## cubic InN
PBEsol results
volume: 15.4 Å3/atom
experimental value: InN (P63mc): volume = 15.39 Å³/atom (diffraction)

## Pb₂HfMnO₆ (space group P4mm)
PBE+U results
lattice parameter a: 5.636 Å
unit-cell parameter c: 4.167 Å

## ZnGe2ZrO5 (space group P3m1)
r2SCAN+rVV10 results
theoretical smallest valence-to-conduction band gap at the same k-point: 0.508 eV

## LiZnSb (space group P4/nmm)
r²SCAN results
remark: doubtful
DOS within ~0.2 eV of EF: 0.045 states/eV per atom

## Ni2OSI2 (space group Pmm2), +3.6% shear strain between [010] and [001]
r²SCAN results
DOS within ~0.2 eV of EF: 0.505 states/eV per atom

## Li₂TaNbO₆ (space group R3̄), -0.75% strain applied along the [0001] axis
PBE results
electron effective mass: 0.62 m0

## SnPbSi₆ (space group P4̄2m), in the SnGeSi₆ lattice
PBE results
remark: doubtful
G_VRH: 38.14 GPa
Young's modulus E in the Hill approximation: 100.8 GPa
c11: 132.0 GPa
c12: 77.88 GPa
c13: 72.61 GPa
c33: 133.9 GPa

## Na₃Au₂ (space group P4/mmm), at 2 GPa
PBEsol results
DOS within ~0.2 eV of EF: 0.226 states/eV per atom

## TiNbB₄ (space group P6/mmm)
LDA results
volume: 8.5 Å3/atom

## Pb6ZnSe7 (space group R-3m), +1.2% uniaxial strain along [0001]
PBEsol results
mean lateral strain ε_lat: -0.450 %

## Ba₃HfTi₂O₉ (space group Pmm2)
PBE results
theoretical band gap: 2.15 eV

## Be2Ta (space group Fd-3m), at 9 GPa
SevenNet-l3i5 (machine-learned potential) results
G_VRH: 78.00 GPa
Young's modulus E in the Hill approximation: 209.5 GPa
c11: 332.2 GPa
c12: 167.1 GPa
c44: 75.11 GPa

## AlBP₂ (space group C2/m)
LDA results
ΔEf: -0.06 eV per atom

## Ta4Mn2B (space group Fd-3m)
PBE results
lattice parameter a: 11.81 Å

## LuGaO3 (space group P63/mmc), +0.5% biaxial strain in the (0001) plane
TPSS results
remark: doubtful
strain energy: 0.356 meV/atom
average of the two in-plane principal stresses (tension taken as positive): 1.107 GPa

## Ag₅PS₄Cl₂ (space group Amm2)
r²SCAN results
theoretical band gap: 1.83 eV
experimental value: optical gap = 2.71 eV (at room temperature, by diffuse reflectance)

## WS₂ (space group P6₃/mmc), +1% (0001) biaxial strain
PBE+D3(BJ) results
lattice parameter a: 3.185 Å
unit-cell parameter c: 12.09 Å
volumetric mass density: 7.751 g/cm³
mean nearest-neighbour (NN) spacing: 2.414 Å
shortest center-to-vertex distance in the W coordination polyhedron: 2.414 Å
distance from W to its farthest first-shell neighbor: 2.414 Å
experimental value: unstrained WS2 (2H, P63/mmc): a = 3.154 Å; unstrained WS2 (P63/mmc): density = 7.725 g/cm³ (single crystal, X-ray density, X-ray diffraction)

## Mg2HfSnO6 (space group P4/mmm)
r²SCAN results
remark: doubtful: it includes the strain energy of another functional's geometry
ΔEf: -2.32 eV per atom

## Cs₂ZnS₂O₆ (space group R3̄m)
MACE-MPA-0+D3(BJ) (machine-learned potential) results
volume: 17.2 Å3/atom

## Y₂SSe₂ (space group P6̄m2), (0001) biaxial strain, ε∥ = +2%, ε⊥ = 0
HSE06@PBE results
theoretical smallest valence-to-conduction band gap at the same k-point: 2.586 eV

## TaHfSe₄ (space group P6̄m2)
PBE+D3(BJ) results
volumetric mass density: 8.437 g/cm³
mean nearest-neighbour (NN) spacing: 2.637 Å
lattice parameter a: 3.524 Å
unit-cell parameter c: 12.36 Å
avg. NN distance at the Hf site (6 neighbors): 2.658 Å

## Sn₂CGe (space group P4̄m2), at 4 GPa
PBEsol results
frequency of the lowest Γ-point optical mode (negative values denote imaginary frequencies): 61.89 cm⁻¹

## HfZr₂NbN₄ (space group Cmmm), +0.75% (001) biaxial strain
PBEsol results
lattice parameter a: 6.414 Å
b-axis lattice constant: 9.060 Å
unit-cell parameter c: 3.158 Å
volumetric mass density: 9.227 g/cm³
mean nearest-neighbour (NN) spacing: 2.239 Å
shortest center-to-vertex distance in the Nb coordination polyhedron: 2.276 Å

## GeSiO4 (space group P2)
SevenNet-l3i5+D3(BJ) (machine-learned potential) results
volume: 13.1 Å3/atom

## MgCdCu₂O₄ (space group R3m)
vdW-DF-C09 results
DOS within ~0.2 eV of EF: 0.713 states/eV per atom
maximum spin magnetic moment on a single atom: 0.001 Bohr magnetons

## NbWO₄ (space group Cmmm), +1.5% strain applied along the [100] axis
PET-OMAD-S (machine-learned potential) results
volume: 11.4 Å3/atom

## InGa₃SbAs₃ (space group Pmm2)
PET-OMAD-S+D3(BJ) (machine-learned potential) results
volume: 24.5 Å3/atom

## ilmenite-type MnGeO₃ (space group R3̄), uniaxially strained by -3.6% along [0001], zero transverse strain
HSE06 results
theoretical smallest valence-to-conduction band gap at the same k-point: 3.630 eV
maximum spin magnetic moment on a single atom: 4.554 Bohr magnetons
experimental value: unstrained MnGeO3 (R-3): ordered moment = 4.6 μB (for Mn, 4.2 K, time-of-flight neutron powder diffraction)

## SnGe3S4 (space group Pm)
r²SCAN results
theoretical smallest valence-to-conduction band gap at the same k-point: 0.167 eV
experimental value: Ge0.75Sn0.25S (Pnma): smallest direct gap = 1.43 eV (nanostructure, diffuse reflectance)

## InAlS3 (space group Cm)
SevenNet-l3i5+D3(BJ) (machine-learned potential) results
volume: 20.7 Å3/atom

## ZrTi₂N₃ (space group C2/m), +1.2% (010) biaxial strain
PBEsol results
volume: 10.4 Å3/atom

## Ga₂B₂N₃As (space group P6̄m2)
LDA results
hole effective mass (harmonic mean over directions): 0.165 m0